Computed values

Calculations on a (10-10) slab of CV2 (about 10 Å thick, with tantalum in place of the outermost vanadium) with PBE yield a theoretical E_gap of 0.00 eV.
With PBE, we obtain for a (11-20)-oriented surface of magnesium germanium nitride [No. 156] (thickness t = 4.9 Å) a theoretical E_gap of 0.84 eV. In the lab, MgGeN2 (Pna21) shows a band gap of 4.28 eV (film, optical transmittance).
Calculations on a (0 1 0)-oriented surface of NiTi martensite (thickness t = 11.9 Å) with PBE yield a theoretical E_gap of 0.00 eV. Measurements on bulk NiTi (martensite, P21/m) find a band gap of 0 eV (metallic, no gap).
With HSE06+D3(BJ)-ATM, we obtain for a (1 1 0)-oriented surface of ordered Sc0.75In0.25N [No. 123] (thickness t = 11.4 Å) a theoretical E_gap of 1.94 eV.
With HSEsol, we obtain for beta-quartz germanium dioxide [No. 180] a theoretical E_gap of 5.13 eV. Measurements on GeO2 (rutile, P42/mnm) find a band gap of 4.68 eV.
Calculations on a nanosheet of TiSeTe with HSEsol yield a theoretical E_gap of 0.62 eV.
With PBE, we obtain for TaCrC2 [No. 187] a theoretical E_gap of 0.00 eV.
With PBE, we obtain for Bi3SbS3Te3 [No. 8] a theoretical E_gap of 0.70 eV.
With HSE06@PBE, we obtain for Se5S4 [No. 1] a theoretical E_gap of 1.67 eV.
With HSE06, we obtain for C [Fd-3m] a theoretical E_gap of 5.29 eV. In experiments on it, the band gap is 5.3 eV (diamond, 300 K).
Calculations on the (110) surface of beta-Y2Si2O7 [C2/m] (10.7 Å film) with HSE03 yield a theoretical E_gap of 5.57 eV.
Calculations on NaLi3Ta4O12 [No. 155] with HSE06@PBE yield a theoretical E_gap of 5.06 eV.
Calculations on In2Ga2AlAs5 [Cm] with HSE06@PBE yield a theoretical E_gap of 0.99 eV.
With LDA, we obtain for Al2In2PAs3 [No. 25] a theoretical E_gap of 0.48 eV.
With r2SCAN, we obtain for a (1 0 0)-oriented surface of ordered Zr0.5Ti0.5O2 [No. 51] (thickness t = 3.9 Å) a theoretical E_gap of 3.28 eV. In experiments on bulk Zr0.5Ti0.5O2 (alloy, Pbcn), the band gap is 3.65 eV (diffuse reflectance at room temperature).
With PBEsol, we obtain for a (0 0 1)-oriented surface of tetragonal lead tungstate (thickness t = 6.0 Å) a theoretical E_gap of 2.63 eV. Experiment gives bulk PbWO4 (scheelite, I41/a) a band gap of 3.9 eV.